DFT results

AuBi2S3Cl [Cm]
functional: vdW-DF3-opt2
net magnetization: 0.00 μB per atom

In2BiPo2 [P-3m1]
functional: HSE06
theoretical energy band gap: 0.00 eV

WRh3 [P63/mmc]
functional: r2SCAN
cell volume per atom: 14.0 A^3/atom
expt.: volume 14.00 Å³/atom (diffraction)

Co4UB [P6/mmm]
functional: r2SCAN
theoretical density: 11.22 g/cm³
E_hull (compound itself excluded from the hull): 12 meV/atom
cohesion energy: 5.29 eV/atom
DOS at the Fermi level: 1.02 per eV per atom

AlNiKF6 [Imma]
functional: r2SCAN+U
net magnetization: 0.00 μB per atom

Sb2AsS2 [C2/m]
functional: PBE
ΔH_f: -0.17 eV/atom

ZrLaGe3 [P63/mmc]
functional: r2SCAN
theoretical density: 6.67 g/cm³
E_hull (compound itself excluded from the hull): 2 meV/atom
cohesion energy: 5.06 eV/atom
DOS at the Fermi level: 0.25 per eV per atom

ZrSiS [P4/nmm]
functional: r2SCAN
cell volume per atom: 17.1 A^3/atom
expt.: volume 16.86 Å³/atom (diffraction)

CuBr [I4/m]
functional: HSE06
theoretical minimum direct energy gap: 3.22 eV
expt.: CuBr (F-43m): band gap 3.08 eV (direct)

Fe3N [P6322]
functional: PBE
cell volume per atom: 10.1 A^3/atom
expt.: volume 10.58 Å³/atom (diffraction)

KCr4O8 [I4/m]
functional: r2SCAN
theoretical density: 4.47 g/cm³
E_hull (compound itself excluded from the hull): -2 meV/atom
cohesion energy: 5.16 eV/atom
DOS at the Fermi level: 0.24 per eV per atom

WLiN2Cl4 [I-4]
functional: r2SCAN+U+rVV10
net magnetization: 0.38 μB per atom

UCa7Ge8 [Cmm2]
functional: r2SCAN
maximum on-site magnetic moment: 2.75 Bohr magnetons
saturation magnetisation μ_0M_s: 0.00 T
absolute value of the spin polarization at E_F: 0.0 %
energy by which FM order is favored over the best competing order: -15 meV per magnetic atom

o-MnYO3, gap: HSE06, wavelength: 589, thickness: 500
functional: r2SCAN+U with independent particles and HSE06's gap, where absorption reaches 1 per μm
remark: 0.77 eV above the gap
E(α = 1 μm⁻¹): 2.68 eV

RbCuO2 [Cmcm]
functional: r2SCAN+rVV10
theoretical energy band gap: 1.32 eV

InI [Pm-3m]
functional: r2SCAN+rVV10
cell volume per atom: 36.0 A^3/atom
expt.: InI (Cmcm): volume 37.35 Å³/atom (diffraction)

Bi2AuNa5 [C2/m]
functional: r2SCAN
net magnetization: 0.00 μB per atom

Fe8LaBa [P4/mmm]
functional: r2SCAN
theoretical density: 6.76 g/cm³
E_hull (compound itself excluded from the hull): 432 meV/atom
cohesion energy: 3.90 eV/atom
DOS at the Fermi level: 0.71 per eV per atom

NpPd2Ge2 [P21/m]
functional: r2SCAN
net magnetization: 0.00 μB per atom

Sn2Hf5Se12 [R-3m]
functional: HSE06
theoretical energy band gap: 0.87 eV

VZnO3 [Cmcm]
functional: PBEsol
net magnetization: 0.00 μB per atom

K3OBr [Pm-3m]
functional: PBE
theoretical minimum direct energy gap: 0.90 eV

ScTlRb2F6 [Fm-3m]
functional: r2SCAN0
net magnetization: 0.00 μB per atom

Bi2Pd2YLu [P-4m2]
functional: r2SCAN+rVV10
cell volume per atom: 24.1 A^3/atom

Sr2KSbI2 [P-3m1]
functional: r2SCAN
cell volume per atom: 41.5 A^3/atom

Cs3LiSn4 [Cmcm]
functional: HSE06
theoretical energy band gap: 1.28 eV

Mg3Li7Si2 [P-3m1]
functional: HSE06
ΔH_f: -0.14 eV/atom

Be4CoMn [F-43m]
functional: r2SCAN
cell volume per atom: 8.8 A^3/atom

beta-Si3N4
functional: r2SCAN
theoretical density: 3.20 g/cm³
E_hull (compound itself excluded from the hull): -500 meV/atom
cohesion energy: 6.02 eV/atom
expt.: density 3170 kg/m³ (β); Si3N4 (hexagonal): cohesive energy 5.93 eV per atom (atomization energy from thermochemical data at 298 K)

IrFeSrNaO6 [P21]
functional: r2SCAN+U
theoretical density: 6.47 g/cm³
E_hull (compound itself excluded from the hull): -1 meV/atom

H3B7O9 [R3]
functional: PBE
ΔH_f: -1.85 eV/atom

beta-Cu2P2O7
functional: r2SCAN
maximum on-site magnetic moment: 0.71 Bohr magnetons
saturation magnetisation μ_0M_s: 0.00 T
energy by which FM order is favored over the best competing order: -21 meV per magnetic atom